Simulation summary

compound & space group & system & functional & remark & cell volume per atom [A^3/atom] & measured \\
\hline
SiSe2 & Cc & - & PET-OMAD-S (machine-learned potential) & - & 26.8 & SiSe2 (Ibam): volume = 28.25 Å³/atom (diffraction) \\
thortveitite-type Sc$_2$Si$_2$O$_7$ & - & - & r2SCAN+D3(BJ)-ATM & - & 11.4 & volume = 11.47 Å³/atom (diffraction) \\
K3AgC4N4 & R3c & - & r²SCAN & - & 20.3 & - \\
Hg$_2$SnSiAs$_4$ & I$\bar{4}$, #82 & (001) plane strained biaxially by -1% & PBEsol & - & 25.7 & - \\
chalcopyrite CuInS$_2$ & I$\bar{4}$2d, #122 & (001) plane strained biaxially by +3% & PBEsol & - & 21.1 & unstrained CuInS2 (I-42d): volume = 21.04 Å³/atom (diffraction) \\
NaKSeS & P3m1, #156 & - & MACE-MPA-0 (machine-learned potential) & - & 30.3 & - \\
CrNiP & P-62m & - & rVV10 & - & 11.9 & - \\
delafossite LaCuO$_2$ & - & - & PBEsol & - & 17.7 & volume = 18.10 Å³/atom (diffraction) \\
calcium tungsten oxide (Ca$_3$WO$_6$) & C2/m, #12 & [100] axis strained uniaxially by -3% & r²SCAN & - & 12.9 & unstrained Ca3WO6 (P21/c): volume = 12.91 Å³/atom (diffraction) \\
Cu-Ir-Zn compound Cu$_2$IrZn & P4/mmm, #123 & - & HSE03 & - & 12.9 & - \\
WGe$_5$C$_6$ & C222, #21 & under an applied pressure of 12 GPa & AM05 & - & 11.8 & - \\
LaBN$_2$ & R$\bar{3}$m, #166 & (10$\bar{1}$0) plane strained biaxially by -1.5% & PET-MAD-S 1.6 (machine-learned potential) & - & 16.4 & unstrained LaBN2 (P-1): volume = 12.64 Å³/atom (diffraction) \\
cesium potassium mercury oxide (CsKHgO$_2$) & I4mm, #107 & - & PBEsol & - & 24.7 & - \\
tin carbide (Sn$_2$C) & I$\bar{4}$m2, #119 & - & SOGGA11 & - & 21.7 & - \\
zirconium niobium carbide (ZrNb$_3$C$_4$) & Cmmm, #65 & - & BLYP & - & 12.1 & - \\
vanadium sulfide (V$_2$S$_3$) & R$\bar{3}$c, #167 & - & PET-MAD-S 1.6 (machine-learned potential) & - & 15.5 & - \\
monoclinic AgCNS & - & - & PBEsol & - & 17.3 & volume = 18.00 Å³/atom (293 K, diffraction) \\
AlN & P42/mnm & - & PET-MAD-S 1.6+D3(BJ) (machine-learned potential) & - & 10.7 & AlN (P63mc): volume = 10.43 Å³/atom (diffraction) \\
paramontroseite VO$_2$ & - & (001) plane strained biaxially by +2% & HSE06 & - & 10.9 & unstrained VO2 (Pnma): volume = 11.21 Å³/atom (diffraction) \\
TaNbSi3C5 & P3m1 & at 3 GPa & r2SCAN+SOC & - & 11.7 & - \\
Zn$_2$TeSe & Cm, #8 & (001) plane strained biaxially by +1.6% & MACE-MPA-0 (machine-learned potential) & - & 31.6 & - \\
InGaAlN3 & P3m1 & - & PET-MAD-S 1.6+D3(BJ) (machine-learned potential) & - & 12.3 & - \\
Cu2Ge3O8 & C2/m & - & r²SCAN & not the ground state & 10.3 & - \\
Pt-Pd-Li-Zn compound Pt$_4$Pd$_6$LiZn & I4/mmm, #139 & - & BEEF-vdW & - & 15.2 & - \\